First-principles data

cubic tungstia, +1.6% biaxial strain in the (110) plane
functional: r2SCAN
remark: without LO-TO splitting
maximum zone-center phonon frequency (no LO-TO splitting): 592 cm⁻¹

ordered Sr0.5Ca0.5F2 in P4/mmm
functional: PBE
remark: without LO-TO splitting
maximum zone-center phonon frequency (no LO-TO splitting): 361 cm⁻¹

linzhiite (iron disilicide), +1.5% uniaxial strain along [100]
functional: PBE
remark: doubtful: differences from other cells or methods may come from unequal k-meshes, smearings or other settings; without LO-TO splitting
maximum zone-center phonon frequency (no LO-TO splitting): 540 cm⁻¹

Sn2GeSi in P-4m2
functional: LDA
remark: without LO-TO splitting
maximum zone-center phonon frequency (no LO-TO splitting): 349 cm⁻¹

diantimony tritelluride in R-3m, +1% biaxial strain in the (0001) plane
functional: PET-MAD-S 1.6+D3(BJ) (machine-learned potential)
remark: without LO-TO splitting
maximum zone-center phonon frequency (no LO-TO splitting): 176 cm⁻¹
expt.: unstrained Sb2Te3 (rhombohedral, R-3m): highest zone-centre phonon 165 cm⁻¹ (Raman spectroscopy)

CrMo3N4 in P2/m
functional: PET-OMat-S (machine-learned potential)
remark: without LO-TO splitting
maximum zone-center phonon frequency (no LO-TO splitting): 619 cm⁻¹

ordered Ge0.75Si0.25 in C2/m, +1.6% biaxial strain in the (100) plane
functional: r2SCAN
remark: without LO-TO splitting
maximum zone-center phonon frequency (no LO-TO splitting): 438 cm⁻¹

HfO2 in P42/nmc
functional: r2SCAN
remark: without LO-TO splitting
maximum zone-center phonon frequency (no LO-TO splitting): 688 cm⁻¹
expt.: HfO2 (P21/c): highest zone-centre phonon 773 cm⁻¹ (Raman scattering)